Calculated properties

PET-OMAD-S (machine-learned potential) gives delafossite CuAlO$_{2}$ [No. 166] a lowest optical phonon at the zone centre (negative if imaginary) of 142.3 cm⁻¹, a mean lattice thermal conductivity at 300 K of 47.56 W/(m K), a lattice thermal conductivity across the c axis at 300 K of 43.36 W/(m K), a lattice thermal conductivity along the c axis at 300 K of 55.97 W/(m K) and a mean lattice thermal conductivity at 300 K with a single isotope of each element of 48.16 W/(m K). As measured, CuAlO2 (R-3m) has a thermal conductivity of 3.5 W/(m K) (delafossite, 298 K).

PBE gives CsCl-type HfRu a volume of 17 Å³ per atom. Experimentally, it has a volume of 16.77 Å³/atom (diffraction).

PBE gives beta′-AgCd (at 1.5 GPa) a density of states within about 0.2 eV of the Fermi level of 0.246 states/eV per atom, a mean Fermi velocity of 14.69 10⁵ m/s, a Drude plasma energy (mean over directions) of 9.314 eV and a resistivity times mean free path, ρλ (mean over directions) of 8.782 10⁻¹⁶ Ω m².

GFN1-xTB (tight binding) gives α-Sn [Fd-3m] (+3% biaxial strain in the (001) plane, other dimensions held) (remark: without LO-TO splitting) a highest zone-center phonon frequency of 201 cm⁻¹. As measured, Sn (alpha-Sn, diamond structure, Fd-3m) has a highest zone-centre phonon of 197 cm⁻¹ (film, Raman spectroscopy).